DFT results

formula, symmetry, system, functional, result, measured
Mo1 O6 Y2, C2/c, -, r²SCAN+U+rVV10, minimum optical vibrational frequency 93 cm-1; highest zone-centre phonon wavenumber with the longitudinal-optical (LO) correction 881 cm-1; ω_min of the polar optical modes 93 cm-1; static birefringence 1.002, -
K1 Se8 Zr4, R3̄m, -, DFT-r2SCAN, density 4.21 g/cm3; energy relative to competing phases -8 meV/atom; crystal binding energy relative to isolated atoms 5.00 eV/atom; electronic density of states at the Fermi level N(EF) 0.38 per eV per atom, -
Cu1 O4 Ru1 (201), Cmmm, -, DFT-r2SCAN, WF 6.2 eV, -
Cr1 O3 Sc1, R3c, -, DFT-r2SCAN, modulus of elasticity in shear 98 GPa; modulus of elasticity 253 GPa, -
half-Heusler VRuSb, -, compare: mixture, RPBE, V0 (RPBE) 18.71 Å3/atom; RPBE enthalpy of formation ΔHf at 0 K -0.215 eV/atom, -
Nb6 O29 Sr14 (102), P1, -, DFT-r2SCAN, surface formation energy 0.9 J/m^2, -
Ga1 In1 S2 Se1, Cc, -, DFT-HSE06, highest Γ-point phonon frequency without LO–TO splitting (HSE06) 387 cm-1; HSE06 integrated intensity of the strongest infrared band 365 km/mol per formula unit; HSE06 total integrated infrared absorption intensity per unit volume 10.96 km/mol per Å³; HSE06 intensity of the strongest IR band as a share of the total IR intensity 26 %; HSE06 frequency of the most intense IR mode 282 cm-1, -
cubic CaTiO₃, -, -, DFT-r2SCAN, volume per atom 11 Å3/atom, CaTiO3 (Pnma): volume = 11.17 Å³/atom (diffraction)
As1 In1 Te1 Zn1, R3m, -, "AMSET without the carriers' screening of phonons (r²SCAN's bands fitted to HSE06's, with spin-orbit coupling)", "fraction of hole scattering due to polar phonons in the pure crystal at 600 K 92 %; p-type power factor anisotropy at 600 K (AMSET, best-axis peak over worst-axis value at the same doping) 1.0; maximum p-type power factor along the best axis at 600 K from AMSET 21.1 μW/(cm K²); p-type conductivity at p = 10¹⁹ cm⁻³ and 600 K (AMSET) 78 S/cm; μh (p = 10¹⁹ cm⁻³, 600 K, AMSET) 48 cm2/V·s", -
In2 S1 Te2, R3m, "temperature: 600, bands: hse06, carriers: holes, doping: 19", r²SCAN's bands fitted to HSE06's (with spin-orbit coupling), Eg of the adopted band structure in HSE06 with spin-orbit interaction 1.05 eV, -
Co4 Cu1 Ti3, R3̄m, gap: HSE06, "Meep, on r²SCAN", mask-induced best-focus difference between two pitches 14.1 nm; photomask dense-line image contrast 92.0 %, -
Mg1 Te3 Zn2, Cc, -, DFT-HSE06, calculated lowest direct bandgap 2.48 eV; bandgap calculated with spin–orbit coupling (SOC) 2.18 eV; density 4.87 g/cm3; energy relative to competing phases 11 meV/atom, -
B2 Ir3 Sc1, P6/mmm, -, DFT-PBEsol, modulus of elasticity in shear 142 GPa; modulus of elasticity 363 GPa, -
Bi2 Sr1 Zn1, Cmcm, -, r²SCAN+rVV10, ΔEf -0.4 eV/atom, -
ordered ZnSiAs₀.₅P₁.₅, C2, -, DFT-r2SCAN, inverse absorption coefficient α⁻¹ at 30.4 nm from time-dependent density functional theory 72.2 nm; inverse absorption coefficient α⁻¹ at 58.4 nm from time-dependent density functional theory 31.6 nm; reflectance at a wavelength of 30.4 nm from time-dependent density functional theory 0.17 %; reflectance at a wavelength of 58.4 nm from time-dependent density functional theory 6.4 %, -
BaSrMgAs2, Cmc21, -, TASK, "excess of the minimum direct energy gap over Eg (DFT, TASK functional) 0.16 eV", -
LiAl, Pm-3m, (100) surface, DFT-r2SCAN, surface formation energy 0.9 J/m^2, -
BeZnSn2As4, I-4, "temperature: 300, mass of: Sn, mass: 207.2", "Boltzmann equation in r²SCAN, with Sn's mass set to 207.2", "wave-like tunneling fraction of the lattice thermal conductivity at 300 K from the Boltzmann transport equation in r2SCAN with the mass of one element altered 0.30 %; four-phonon contribution to the total scattering rate of heat-carrying phonons at 300 K with one element's mass modified (BTE, r2SCAN) 9.0 %; mean free path above which phonons carry half of the heat at 300 K (Boltzmann transport equation, r²SCAN, altered mass for one element) 216.2 nm; a-axis lattice thermal conductivity κ_lat at 300 K with mass substitution on one element (r2SCAN, phonon BTE) 14.98 W/(m·K); b-axis lattice thermal conductivity at 300 K (BTE, r2SCAN) with the atomic mass of one element changed 14.98 W/(m·K); κL along c at 300 K (r2SCAN BTE, mass of one atomic species changed) 12.81 W/(m·K)", -
Ba2 Cu1 Pd1, R3m, -, DFT-r2SCAN, λ × mean-squared phonon energy 28.6 meV²; logarithmic moment ω_log of the Eliashberg spectral function at the r2SCAN level 7.8 meV, -
V2P, Pnma, -, DFT-r2SCAN, "fully quasi-harmonic mean linear thermal expansivity at T = 300 K computed with r2SCAN 8.7 ppm/K; proportion of the positive part of the thermal expansion coefficient α at 300 K cancelled by phonons with Grüneisen parameter γ < 0, from the r2SCAN functional 0.00 %", -
Cr1 In1 Mg1 S4, Imma, -, DFT-r2SCAN, net magnetization 0.0 μB per atom, -
Fe3 Ni1, Cmmm, -, DFT-r2SCAN, density 8.18 g/cm3; energy relative to competing phases 38 meV/atom; crystal binding energy relative to isolated atoms 4.69 eV/atom; electronic density of states at the Fermi level N(EF) 0.71 per eV per atom, -
CdInAsS, R3m, -, DFT-HSE06, calculated lowest direct bandgap 0.87 eV, -
K2Ni3Se4, Fddd, -, DFT-HSE06, calculated bandgap 1.6 eV, -
Mo1 Sc2, C2/m, -, DFT-r2SCAN, net magnetization 0.0 μB per atom, -
In3 Na2 Zn1, Cm, -, DFT-r2SCAN, bulk modulus B0 31 GPa, -
Lu2 Se4 Sr1, Pnma, -, "r²SCAN+rVV10, averaged at 300 K", avg. mh* 0.65 m_0, -
In1 Te2 Y3, C2/m, temperature: 300, r²SCAN+rVV10, "four-phonon scattering rate of heat-carrying phonons normalized to their total rate at 300 K (Boltzmann equation, r2SCAN functional) 9.6 %; phonon mean free path at 50% cumulative lattice thermal conductivity at 300 K (BTE, r2SCAN) 29.0 nm", -
Ge1 Te2, P3̄m1, -, optB86b-vdW, net magnetization 0.0 μB per atom, -
osbornite (TiN), -, -, DFT-r2SCAN, "r2SCAN square-wire resistivity ρ (w = 8 nm, T = 300 K, any SOC correction included) 20.9 micro-ohm cm; Drude momentum relaxation time of electrons at 300 K in r2SCAN, with any spin-orbit coupling correction included 4.8 fs; electrical resistivity due to phonon scattering at 77 K in the Ziman approximation, using r2SCAN with any correction for spin-orbit interaction 1.17 micro-ohm cm; r2SCAN plasma energy including any spin-orbit correction 7.86 eV; phonon-limited TCR at 300 K (r2SCAN, including any SOC correction) 0.435 % per K; maximum-to-minimum directional resistivity ratio 1.00", -
Mn1 Rh1 Si1, Pnma, -, DFT-r2SCAN, density 7.39 g/cm3; energy relative to competing phases -89 meV/atom; crystal binding energy relative to isolated atoms 5.16 eV/atom; electronic density of states at the Fermi level N(EF) 0.27 per eV per atom, -
Al1 C2 Ge1 V4, P6̄m2, -, "r²SCAN, with independent particles", film extinction coefficient at 193 nm 3.04; film n at 193 nm 2.00; thickness for OD 3 at 193 nm 34 nm, -